When AlCo3Pt2 [P2/m] is calculated with BLYP+SOC, the electronic density of states near the Fermi level (within about 0.2 eV) is 1.249 states/eV per atom, the largest single-site spin moment (m_max) is 1.197 μ_B and the maximum magnitude of the site-projected orbital moment is 0.054 μ_B.

When YAg₄In [F4̄3m, cubic] is calculated with DFT (LDA) (remark: doubtful: the average over energy may be far from the value at the Fermi level itself, and can even change the other way), the electronic density of states near the Fermi level (within about 0.2 eV) is 0.141 states/eV per atom.

We ran DFT-PBEsol on TiGe [P6̄m2, hexagonal] and found that its electronic density of states near the Fermi level (within about 0.2 eV) is 0.710 states/eV per atom, its spin polarisation in the vicinity of the Fermi level is 47.70 % and its largest single-site spin moment (m_max) is 0.905 μ_B.

We ran WC on YCu₄Ga₂ [I4/mmm, tetragonal] (cell parameters taken from YCu₄Al₂) and found that its electronic density of states near the Fermi level (within about 0.2 eV) is 0.342 states/eV per atom.

When ordered AgBr₁.₅Cl₀.₅ [Pm, monoclinic] is calculated with r²SCAN+D3(BJ), the electronic density of states near the Fermi level (within about 0.2 eV) is 0.706 states/eV per atom, the Voigt–Reuss–Hill shear modulus is 8.37 GPa, the Hill Young's modulus E_H is 22.33 GPa and the Voigt-Reuss-Hill Poisson ratio ν_VRH is 0.334.

When Y3TiRu4 [P4/mmm] is calculated with DFT-PBEsol (remark: doubtful), the electronic density of states near the Fermi level (within about 0.2 eV) is 0.716 states/eV per atom.

We ran DFT-HSE06 on Hf4CB3 [Pm-3m] and found that its electronic density of states near the Fermi level (within about 0.2 eV) is 0.398 states/eV per atom, its Voigt–Reuss–Hill shear modulus is 121.2 GPa, its Hill Young's modulus E_H is 299.9 GPa, its single-crystal elastic constant C11 is 426.4 GPa, its single-crystal elastic constant C12 is 72.38 GPa and its single-crystal elastic constant C44 is 93.62 GPa.

When Zr₂GaSb₃ [P4̄m2, tetragonal] is calculated with SCAN, the electronic density of states near the Fermi level (within about 0.2 eV) is 0.352 states/eV per atom.

When Ir₃Li [P4/mmm, tetragonal] is calculated with vdW-DF-cx (remark: doubtful), the electronic density of states near the Fermi level (within about 0.2 eV) is 0.686 states/eV per atom.

When AlPtCu4 [F-43m] is calculated with TPSS, the electronic density of states near the Fermi level (within about 0.2 eV) is 0.367 states/eV per atom.

When BaMgAl [I4/mmm, tetragonal] ([110] axis strained uniaxially by +1%) is calculated with DFT-PBEsol, the electronic density of states near the Fermi level (within about 0.2 eV) is 0.701 states/eV per atom, the E(ε) − E(0) is 0.441 meV atom⁻¹ and the uniaxial normal stress (compression negative) is 0.432 GPa.

We ran DFT-HSE06 on Ti2Mo2C3 [I4/mmm] and found that its electronic density of states near the Fermi level (within about 0.2 eV) is 0.411 states/eV per atom.

Experimentally, LuNi2B2C (I4/mmm) has a plasma energy of 3.3 eV (in the basal plane, at room temperature, by infrared reflectance, on a single crystal). Experimentally, unstrained LuNi2B2C (I4/mmm) has a plasma energy of 4 eV (single crystal). When LuNi2B2C [I4/mmm] (+1% uniaxial strain along [001]) is calculated with DFT-PBEsol, the electronic density of states near the Fermi level (within about 0.2 eV) is 0.510 states/eV per atom, the direction-averaged Drude plasma frequency is 4.674 eV, the ħω_p,ab is 4.690 eV, the Drude ħω_p (c-axis component) is 4.641 eV, the ρ × λ (directional average) is 9.777 10⁻¹⁶ Ω m² and the product of resistivity and electron mean free path in the ab plane is 9.898 10⁻¹⁶ Ω m².

We ran DFT-HSE06 on CsCl-type LuZn and found that its electronic density of states near the Fermi level (within about 0.2 eV) is 0.540 states/eV per atom and its Fermi-surface average of v_F is 6.304 10⁵ m/s.

When Rb₂NaCaF₆ [Fm3̄m, cubic] is calculated with AM05 (remark: doubtful: the average over energy may be far from the value at the Fermi level itself, and can even change the other way), the electronic density of states near the Fermi level (within about 0.2 eV) is 2.036 states/eV per atom.

When SnZrS₃Se [Cm, monoclinic] is calculated with optPBE-vdW, the electronic density of states near the Fermi level (within about 0.2 eV) is 0.167 states/eV per atom.

When ScTiW₄ [F4̄3m, cubic] is calculated with BEEF-vdW, the electronic density of states near the Fermi level (within about 0.2 eV) is 0.784 states/eV per atom, the Voigt–Reuss–Hill shear modulus is 78.88 GPa, the Hill Young's modulus E_H is 208.8 GPa, the single-crystal elastic constant C11 is 278.5 GPa, the single-crystal elastic constant C12 is 156.5 GPa and the single-crystal elastic constant C44 is 93.65 GPa.

We ran r²SCAN+rVV10 on Ta2IrCo3 [R-3m] and found that its electronic density of states near the Fermi level (within about 0.2 eV) is 0.913 states/eV per atom, its spin polarisation in the vicinity of the Fermi level is -16.14 % and its largest single-site spin moment (m_max) is 1.619 μ_B.

We ran OFR2 on SnPbSi [Imm2, orthorhombic] (cell parameters taken from SnGeSi) and found that its electronic density of states near the Fermi level (within about 0.2 eV) is 0.162 states/eV per atom.

When Zr2MoPd [Fm-3m] is calculated with DFT-HSE06, the electronic density of states near the Fermi level (within about 0.2 eV) is 0.354 states/eV per atom.

When Ti₅MoCo₄ [P4/mmm, tetragonal] (biaxially strained by +0.75% in the (110) plane) is calculated with DFT-PBEsol, the electronic density of states near the Fermi level (within about 0.2 eV) is 1.028 states/eV per atom, the E(ε) − E(0) is 1.217 meV atom⁻¹ and the avg. in-plane stress (+ = tension) is 1.882 GPa.

We ran AM05 on KSe8 [I4/mmm] and found that its electronic density of states near the Fermi level (within about 0.2 eV) is 0.532 states/eV per atom.

When NbTe2 [R3m] is calculated with optPBE-vdW, the electronic density of states near the Fermi level (within about 0.2 eV) is 1.030 states/eV per atom and the Fermi-surface average of v_F is 2.346 10⁵ m/s.

When CdP₂ [P6₃/mmc, hexagonal] is calculated with DFT-PBEsol, the electronic density of states near the Fermi level (within about 0.2 eV) is 0.124 states/eV per atom.